Formula & Space group & Case & Method & Remark & Result & experiment \\
\hline
Au2NiAg & F-43m & - & GGA-PBE & - & ρ_calc 14.30 g/cc; ⟨d_NN⟩ 2.765 Å; lattice parameter a 6.385 Å; mean Au-site bond distance (CN = 8) 2.765 Å & - \\
PtNiSi2 & Pmn21 & -1% uniaxial strain along [100] & GGA-PBEsol & - & largest Ni–ligand distance in the first coordination shell 2.797 Å; mean ε_trans 0.394 % & - \\
ordered Hf0.5Zr0.5O2 & No. 65 & - & MACE-MPA-0 (machine-learned potential) & - & total-energy difference E − E_P-4m2 -8.48 meV atom⁻¹ & - \\
ordered MgS0.25Se0.75 & No. 9 & - & GGA-PBE & doubtful: it includes the strain energy of another functional's geometry & relative energy E_rel (reference: Pm ordering) 0.558 meV atom⁻¹ & - \\
LiFePO4 & I-4 & - & LDA+U & doubtful: it includes the strain energy of another functional's geometry & total-energy difference E − E_Pnma 91.58 meV atom⁻¹ & - \\
Rb2SCl3I3 & No. 160 & - & GGA-PBE & - & theoretical band gap E_g 1.02 eV & - \\
Sr2MoCrO6 & P4/mmm & - & PET-OMat-S (machine-learned potential) & not the ground state & average volume per atom 12.7 Å³/atom & - \\
NbGaC2 & No. 186 & - & GGA-PBE & - & enthalpy of formation 0.31 eV per atom & - \\
WMoS2Se2 & P3m1 & +2.4% biaxial strain in the (0001) plane & TASK & - & theoretical smallest valence-to-conduction band gap at the same k-point 1.342 eV & WMoS2Se2 (alloy, P63/mmc): optical gap = 1.74 eV (nanostructure, UV-Vis absorbance) \\
MoZrC2 & No. 123 & - & r²SCAN & - & D(E) averaged from about 0.2 eV below to about 0.2 eV above E_F 0.411 states/eV per atom; average electron speed at the Fermi level 6.507 10⁵ m/s; G_VRH 186.3 GPa; Hill Young's modulus E_H 457.3 GPa; elastic stiffness coefficient c11 501.6 GPa; elastic stiffness coefficient c12 206.7 GPa & - \\
VNb3O8 & No. 21 & - & WC & - & D(E) averaged from about 0.4 eV below to about 0.4 eV above E_F 0.303 states/eV per atom; spin polarisation in the vicinity of the Fermi level -10.91 %; maximum spin magnetic moment on a single atom 0.877 μ_B & - \\
Al2Ga6NP7 & No. 6 & -1.6% biaxial strain in the (100) plane & GGA-PBE & - & lattice parameter a 9.359 Å; lattice parameter b 3.756 Å; c lattice constant 9.181 Å; ρ_calc 3.823 g/cc; ⟨d_NN⟩ 2.262 Å; shortest center-to-vertex distance in the P coordination polyhedron 2.322 Å & - \\
AgScO2 & P4/mmm & - & MACE-MPA-0 (machine-learned potential) & doubtful: it includes the strain energy of another functional's geometry & enthalpy of formation -1.74 eV per atom & - \\
GaCu2Ag & No. 123 & +1% biaxial strain in the (001) plane & r²SCAN+D4 & - & D(E) averaged from about 0.2 eV below to about 0.2 eV above E_F 0.254 states/eV per atom; average electron speed at the Fermi level 11.05 10⁵ m/s & - \\
Sc3AlIn2N6 & P31m & on the lattice of Ga3AlIn2N6 & GGA-PBEsol & - & CBM effective mass 0.28 m_e & - \\
SrBi2Se4 & - & sheet & GGA-PBEsol & - & valence band maximum below the vacuum level 6.14 eV & - \\
NaCl-type CdSe & - & - & GGA-PBE & doubtful: it includes the strain energy of another functional's geometry & relative energy vs. the wurtzite polymorph 147.2 meV atom⁻¹ & - \\
low quartz (SiO2) & - & - & PW91 & - & average volume per atom 13.4 Å³/atom & volume = 12.57 Å³/atom (diffraction) \\
ordered Ge0.5Si0.5O2 & No. 20 & -1% uniaxial strain along [001] & HSE06@PBE & - & theoretical band gap E_g 6.14 eV & - \\
rutile GeO2 & - & - & GGA-PBE & - & average volume per atom 9.8 Å³/atom & volume = 9.21 Å³/atom (diffraction) \\
RhSc6Te2 & No. 189 & - & GGA-PBEsol & - & D(E) averaged from about 0.2 eV below to about 0.2 eV above E_F 1.119 states/eV per atom & - \\
Bi2AuAgK4 & No. 12 & +0.5% biaxial strain in the (100) plane & r²SCAN & - & CBM effective mass 0.31 m_e & - \\
PaNa3F8 & No. 139 & +1.2% uniaxial strain along [001] & GGA-PBEsol & - & theoretical smallest valence-to-conduction band gap at the same k-point 4.453 eV & - \\
Ga3Al3P2As4 & No. 8 & - & optB88-vdW & - & average volume per atom 22.8 Å³/atom & - \\
PdTe2 & P-3m1 & at 8 GPa & GGA-PBE & - & D(E) averaged from about 0.2 eV below to about 0.2 eV above E_F 0.451 states/eV per atom; average electron speed at the Fermi level 7.222 10⁵ m/s & - \\
Mo2ReS6 & P3m1 & at 1.5 GPa & r²SCAN+rVV10 & doubtful & magnetization M 0.11 μB/atom & - \\
NiPt2CoFe4 & No. 38 & +3.6% shear strain between [001] and [010] & EAM (force field) & - & E(ε) − E(0) -4.523 meV atom⁻¹; shear stress -3.147 GPa & - \\
HfCs2I6 & No. 225 & - & PET-OMAD-S (machine-learned potential) & - & average volume per atom 42.2 Å³/atom & volume = 43.46 Å³/atom (diffraction) \\
delta′-NbN & - & started as P63/mmc (form 2) & GGA-PBEsol & doubtful: it includes the strain energy of another functional's geometry & energy per atom referenced to form 1 in space group P63/mmc -180.0 meV atom⁻¹ & - \\
NaSbSe2 & No. 166 & on the lattice of NaAsSe2 & HSE06@PBE & - & theoretical smallest valence-to-conduction band gap at the same k-point 1.403 eV & unstrained NaSbSe2 (Fm-3m): band gap = 1.3 eV (298 K, approximate) \\
ordered Ge0.25Si0.75O2 & No. 5 & +1.6% biaxial strain in the (001) plane & DFT-LDA & - & largest Si–ligand distance in the first coordination shell 1.619 Å; lattice strain Δd/d_0 of the (001) planes 0.309 % & - \\
L12 TaRh3 & Pm-3m & - & LAK & - & average volume per atom 15.1 Å³/atom & volume = 14.38 Å³/atom (diffraction) \\